DFT results

1. As1 Cl6 Cs2 Cu1 in No. 225: HSE06 computed minimum direct energy gap 2.887 eV
2. Hg1 Pb1 S2 in No. 123: r²SCAN crystallographic density Dx 8.250 g/cm³, mean nearest-neighbour (NN) spacing 2.866 angstrom, lattice constant a 4.071 angstrom, unit cell dimension c 5.732 angstrom, average Hg-site bond length (6 nearest neighbors) 2.874 angstrom
3. Ba1 La1 Mg2 Mn1 in No. 123: PBEsol DOS within ~0.2 eV of EF 1.050 states/eV per atom, electron spin polarization in an energy window around EF -27.34 %, maximum site-projected spin moment 1.712 μB
4. N2 Sr1 Zr1 in No. 122, external pressure of 4.5 GPa: r2SCAN-L volume per atom 16.8 Å^3/atom
5. cubic perovskite silver tantalate: PET-OMat-S (machine-learned potential) vL (polycrystal) 5.977 km s⁻¹, aggregate shear-wave velocity VS 3.077 km s⁻¹, Debye temperature (elastic) 438.9 K
6. cubic SrVO3 in Pm-3m: r²SCAN lattice constant a 3.841 angstrom, crystallographic density Dx 5.468 g/cm³, mean nearest-neighbour (NN) spacing 2.079 angstrom, distance from strontium to the closest atom in its first coordination shell 2.716 angstrom, distance from Sr to its farthest first-shell neighbor 2.716 angstrom; vs measured: a = 3.842 Å (diffraction)
7. ordered Y2Hf1.5Zr1.5O9 in No. 8, external pressure of 7.5 GPa: r²SCAN volume per atom 13.5 Å^3/atom
8. Ba1 Co1 Ge2 Pb1 in No. 107: PBEsol volume per atom 21.8 Å^3/atom
9. Sr2Ga2Bi in Cmmm, +3% biaxial strain in the (001) plane, other dimensions held: r²SCAN mean nearest-neighbour (NN) spacing 3.036 angstrom, distance from bismuth to the closest atom in its first coordination shell 3.235 angstrom, distance from Bi to its farthest first-shell neighbor 3.235 angstrom
10. Au1 Li4 in No. 87: PBEsol volume per atom 15.7 Å^3/atom
11. pyrite-type lead(IV) oxide in No. 205, +1% (001) biaxial strain: PBEsol elastic strain energy 1.391 meV/atom, avg. in-plane stress (+ = tension) 1.948 GPa
12. Ir1 Ta4 in No. 87: PBEsol lowest zone-center optical phonon frequency (negative if imaginary) 106.7 cm^-1